r²SCAN+SOC run on SnTi₃ (No. 221) finished: V/N = 18 Å³ per atom
PBEsol run on hexagonal copper monosulfide finished: V/N = 16 Å³ per atom [experiment: volume = 16.96 Å³/atom (295 K, diffraction)]
vdW-DF-cx run on FeO₆Sr₂Ta (No. 123) finished: V/N = 12 Å³ per atom [experiment: FeO6Sr2Ta (P21/c): volume = 12.57 Å³/atom (diffraction)]
PBEsol run on HfPb₂Pd₉ (No. 164) finished: V/N = 16 Å³ per atom
WC run on Cd₅HgSe₃Te₃ (No. 6) finished: V/N = 31 Å³ per atom
HSE06 run on Ru3PtNiAl5 (P4mm) finished: V/N = 13 Å³ per atom
PBEsol run on TiZr₈ (No. 191) finished: V/N = 21 Å³ per atom
PET-OMat-S (machine-learned potential) run on Ni5Cu2Au2 (Immm) finished: V/N = 13 Å³ per atom
LDA run on Ag₂Cu₂GaInSc₂ (No. 115) finished: V/N = 16 Å³ per atom
PBEsol run on Cu₂GeHgSe₃Te (No. 39) finished: V/N = 24 Å³ per atom
PBEsol run on Ca₆O₇SV (No. 216) finished: V/N = 15 Å³ per atom
HSE06+D3(BJ) run on C₃Si₂ (No. 74), biaxial ε∥ = +2.4%, (010) plane finished: V/N = 11 Å³ per atom
BEEF-vdW run on MoN₆W₅ (No. 156) finished: V/N = 12 Å³ per atom
r2SCAN run on Cl₄CsH₂K (No. 97) finished: V/N = 27 Å³ per atom
r2SCAN run on MgMn₃Se₂Te₂ (No. 156) finished: V/N = 29 Å³ per atom
r2SCAN run on Cd5Be3S7Te (Cm) finished: V/N = 22 Å³ per atom